According to DFT (r2SCAN), MgO(001) surface (slab thickness = 8.3 Å) has an ionization potential (IP) of 5.5 eV. In the lab, MgO (Fm-3m) shows an ionisation energy of 9.1 eV (UPS).
At the DFT-PBEsol level, a 2D slab of ordered MoSe0.5S1.5 shows an ionization potential (IP) of 5.8 eV.
At the rev-vdW-DF2 level, a 2D slab of MnBi2Se2Te2 (R3m, #160) (layer count 2) (remark: doubtful) shows an ionization potential (IP) of 4.3 eV.
At the PBE+D3(BJ) level, the (110) surface of SnSe2 (I-42d) (22.3 Å film) shows an ionization potential (IP) of 6.1 eV.
According to DFT-PBEsol, ordered Na0.5Li0.5YSe2(010) surface (C2/m, #12) (slab thickness = 10.1 Å) has an ionization potential (IP) of 4.7 eV.
At the HSE06@PBE level, the (11-20) surface of GeSnSSe (R3m) (4.0 Å film) shows an ionization potential (IP) of 5.2 eV.
At the LAK level, a 2D slab of rhombohedral CrCl3 (layer number N = 1) shows an ionization potential (IP) of 7.7 eV.
According to DFT-PBE, ordered In0.6Al0.4As0.4Sb0.6(100) surface (Imm2, #44) (slab thickness = 6.7 Å) has an ionization potential (IP) of 4.7 eV.
According to DFT-PBEsol, ordered K0.5Na0.5I(11-20) surface (R-3m, #166) (slab thickness = 4.7 Å) has an ionization potential (IP) of 5.7 eV.
At the PBE+D4 level, wurtzite BP(11-20) surface (slab thickness = 11.2 Å) shows an ionization potential (IP) of 5.5 eV.
According to hybrid DFT (HSE06), wurtzite InSb(10-10) surface (P6_3mc, #186) (slab thickness = 15.9 Å) has an ionization potential (IP) of 4.9 eV. Measurements on InSb (F-43m) find an ionisation energy of 4.8 eV (photoemission threshold).
At the PBE+D3 level, the (111) surface of Cs2SnI6 (Fm-3m) (13.9 Å film) shows an ionization potential (IP) of 5.7 eV. As measured, Cs2SnI6 (Fm-3m) has an ionisation energy of 5.94 eV (powder, 300 K, UPS).